FeAu2Ga in Fm-3m
functional: PET-OMat-S (machine-learned potential)
remark: not the ground state
energy of formation: 0.05 eV/atom

Zr3Ge4 in Cmcm
functional: PBEsol
energy of formation: -0.74 eV/atom

Heusler MnCo2Si in Fm-3m
functional: LDA
energy of formation: -0.41 eV/atom
expt.: formation enthalpy -169 kJ/mol (at 298 K, by direct synthesis calorimetry)

Co3Ni in R-3m, No. 166
functional: PBEsol
energy of formation: 0.01 eV/atom

Hg2Cd3Te5 in R3m, No. 160
functional: BLYP+D3(BJ)
energy of formation: -0.21 eV/atom

CoCu2AuIn2 in P-4m2, No. 115
functional: HSE06
energy of formation: 0.19 eV/atom

C6H8FNTe2 in P41
functional: r²SCAN+D3(BJ)
energy of formation: -0.03 eV/atom

InGa3BAs5 in R3m
functional: vdW-DF-cx
remark: doubtful: it includes the strain energy of another functional's geometry
energy of formation: -0.08 eV/atom